AgBiCa [P4/nmm] / DFT-HSE06 / calculated energy band gap: 0.0 eV
Co3Pd2Pt3 [P3m1] / HSE03 / electronic DOS in a window of about ±0.2 eV centered on the Fermi energy: 0.588 states/eV per atom / degree of spin polarisation around E_F: -52.36 % / largest on-site spin moment: 2.324 μB
double perovskite La2LiO6Os / DFT-r2SCAN (remark: doubtful: it includes the strain energy of another functional's geometry) / ΔE_f: -2.7 eV/atom
ordered Mg0.4Cd0.2Zn0.4Se [I-4m2] / DFT-PBEsol / C13: 46.96 GPa / C33: 72.13 GPa / C44: 25.49 GPa / Poisson's ratio (Voigt–Reuss–Hill average): 0.344 / polycrystalline P-wave velocity: 4.195 km s⁻¹ / v_t (polycrystal): 2.046 km s⁻¹
O2SrZn [R-3m], -2% (10-10) biaxial strain / DFT-HSE06 / volume: 19 Å³ per atom [expt.: unstrained O2SrZn (Pnma): volume 13.90 Å³/atom (diffraction)]
Bi2Ni2Pd2Sb2Zr3 [Pm] / TASK / calculated energy band gap: 0.0 eV
LaAlTa2O8 [I-4] / mBEEF (remark: doubtful: it includes the strain energy of another functional's geometry) / ΔE_f: -3.1 eV/atom
K2NbS4V [P-6m2] / DFT-r2SCAN / volume: 19 Å³ per atom
Cs2HfClBr5 [I4mm] / DFT-PBEsol / C33: 17.33 GPa / C44: 7.51 GPa / Poisson's ratio (Voigt–Reuss–Hill average): 0.265 / polycrystalline P-wave velocity: 2.021 km s⁻¹ / v_t (polycrystal): 1.144 km s⁻¹ / elastic-constant Debye temperature T_D: 116.5 K
CdI2-type HfS2, -2% [0001] uniaxial strain / r2SCAN+D3(BJ) / m_e*: 0.63 m_0
C10H6Te2 [P-1] / rVV10 (remark: doubtful: the cell isn't fully relaxed) / m_e*: 1.58 m_0
tetradymite-type Sb2SeTe2, -1% (11-20) biaxial strain / r2SCAN+D3(BJ) / strain component in the direction normal to (11-20): 0.483 %